Y2HfIr3 (space group P4/mmm, tetragonal), neutral Hf on the Y site, 24-site supercell / HSE06 hybrid DFT / density of states within about 0.4 eV of the Fermi energy: 0.392 states/eV per atom
MgPdAuZn (110) (space group F-43m, cubic), 13.3 Å thick / HSEsol / density of states within about 0.2 eV of the Fermi energy: 0.337 states/eV per atom
Hf3ZrCN3 (space group Pm-3m, cubic), Cl substitutional on N, sublattice concentration 1/12 / r2SCAN meta-GGA / energy of substitution: 4.68 eV
MnFe7 (space group I4/mmm, tetragonal) / HSE06 hybrid DFT (remark: doubtful: it includes the strain energy of another functional's geometry) / E_f: 0.27 eV/atom
UHg2 (10-11) (space group P6/mmm, hexagonal), 9.8 Å thick / PBEsol+SOC / density of states within about 0.2 eV of the Fermi energy: 2.153 states/eV per atom / largest single-site spin moment (m_max): 1.190 μ_B / largest single-atom μ_orb (magnitude): 1.061 μ_B
Nb5Te4 (space group I4/m, tetragonal), Se substitutional on Te, sublattice concentration 1/12 / r2SCAN meta-GGA / energy of substitution: -0.64 eV
HZn2BO4 (space group P21, monoclinic), Cu substitutional on Zn (site 2 of 2), sublattice concentration 1/8 / r2SCAN meta-GGA / net spin magnetisation per cell: 1 μ_B / largest single-site spin moment (m_max): 0.698 μ_B
Sr4CaAl9 (space group R-3m), neutral Ca interstitial, 28-atom cell, from the pure elements / DFT (PBEsol) / E_f: 0.46 eV
Pb5S3Te2 (010) (space group R-3m, rhombohedral), 4.3 Å thick / SOGGA / ionization potential (IP): 4.61 eV
zinc-blende AlP (space group F-43m), Mo substituting for Al, 1 in 27 / DFT-LDA (remark: doubtful: the moment doesn't fit the electron count, so bands are partly filled on this k-mesh) / net spin magnetisation per cell: 0.540 μ_B / largest single-site spin moment (m_max): 0.487 μ_B
Cd3Zn2S2Te3 (11-20) (space group R3m, rhombohedral), 8.5 Å thick / HSE06 hybrid DFT / computed band-gap energy: 2.35 eV
plumbous oxide (space group P63mc, hexagonal) / r²SCAN+rVV10 / hole effective mass (harmonic mean over directions): 1.261 m0
Hf3CN2 (space group P4/mmm, tetragonal), neutral N vacancy (site 3 of 3), 48-site supercell / SG4 / density of states within about 0.4 eV of the Fermi energy: 0.241 states/eV per atom
hcp elemental barium (10-10), 11.3 Å thick / optB88-vdW / work function: 2.53 eV; vs experimental value: Ba (Im-3m): work function 2.52 eV (thermionic)
Ta3TiC4, (11-20) film, parent-cubic {110} orientation, with a thickness of about 8 Å / r2SCAN meta-GGA / density of states within about 0.2 eV of the Fermi energy: 0.318 states/eV per atom
Ta4FeZn (101) (space group P4/mcc, tetragonal), 3.9 Å thick / HSE12 / computed band-gap energy: 0.00 eV
Ca2NiWO6 (space group P21/c) / WC / largest single-site spin moment (m_max): 1.549 μ_B; vs experimental value: ordered moment 1.94 μB (for Ni, 10 K, neutron powder diffraction)
NpPd2Si2 (space group I4/mmm) / rVV10 (remark: not the ground state; doubtful: it includes the strain energy of another functional's geometry) / E_f: -0.58 eV/atom
HfZrCu3 (001) (space group Cmcm, orthorhombic), 8.4 Å thick / r2SCAN meta-GGA / work function: 4.03 eV
Pd6BBi2 (space group Fm-3m), (111) surface, 4.8 Å film / r2SCAN meta-GGA (remark: doubtful) / density of states within about 0.2 eV of the Fermi energy: 0.632 states/eV per atom
TiMnIrSn (space group F-43m, cubic), neutral Ir on the Sn site, 32-atom supercell, elemental reference states / DFT-LDA (remark: doubtful: it includes the strain energy of another functional's geometry) / E_f: 1.69 eV
Ti2MoAu (110) (space group Fm-3m, cubic), 11.1 Å thick / HSE06 hybrid DFT / computed band-gap energy: 0.00 eV
Pb4S3Se (space group P21/m), (001) surface, 11.9 Å film / DFT-LDA / computed lowest direct band-gap energy E_dir: 1.129 eV
Ba3Ag2 (space group R-3, rhombohedral), La substitutional on Ba (14-fold site), sublattice concentration 1/18 / r2SCAN meta-GGA / density of states within about 0.4 eV of the Fermi energy: 1.006 states/eV per atom
Hg3STe2 (space group I-4m2), (100) surface, 8.9 Å film / DFT (PBEsol) / ionization potential (IP): 4.98 eV
β-tellurium(I) iodide (space group C2/m, monoclinic), sheet, layer count 1 / r²SCAN+D3(BJ) / cleaving energy: 0.24 J/m^2
Cd3PCl3 (space group Pm, monoclinic), S substitutional on P, sublattice concentration 1/4 / HSE06 hybrid DFT / computed largest E_g near the Fermi energy: 2.011 eV / computed energy gap between occupied and unoccupied states: 0.000 eV; vs experimental value: undoped Cd3PCl3 (phase not stated): optical gap 2.7 eV (UV-visible absorption)
SrSbS2I (010) (space group P21/m, monoclinic), 15.7 Å thick / DFT-LDA / computed band-gap energy: 1.66 eV
ZrSnSe4 (space group P21/m), sheet, 1 layer / TASK / computed band-gap energy: 1.39 eV
Ba4PtP (001) (space group C2/c, monoclinic), 12.7 Å thick / vdW-DF3-opt2 / work function: 2.62 eV
CeSn (space group P63/mmc) / r2SCAN meta-GGA / cell volume per atom: 33.3 Å³/atom
In2Si2O7 (space group Fd-3m) / HSE06 hybrid DFT / computed largest E_g near the Fermi energy: 3.710 eV / computed energy gap between occupied and unoccupied states: 3.710 eV